CaY2SbN (P4/mmm) by DFT (PBEsol) → volume 21 Å³ per atom
Zn2CdHgS3Se (Amm2) by r2SCAN-L → volume 23 Å³ per atom
Hf2Ta3N4 (P-3m1) by r2SCAN meta-GGA → volume 12 Å³ per atom
Cu2CdGeSe3S (P1) by PET-OMat-S (machine-learned potential) → volume 23 Å³ per atom
Ge5S4Te (C2/m) by r2SCAN meta-GGA → volume 22 Å³ per atom
Mg2SiO4 (Cmc21) by SevenNet-0+D3(BJ) (machine-learned potential) → volume 9 Å³ per atom; vs lab value: Mg2SiO4 (Pnma): volume = 10.33 Å³/atom (298 K, diffraction)
CrMn2Ni (P4/mmm), uniaxial strain ∥ [100]: +0.75% by r2SCAN meta-GGA (remark: doubtful) → volume 13 Å³ per atom
Zn3HgTe4 (R3m) by DFT (PBEsol) → volume 29 Å³ per atom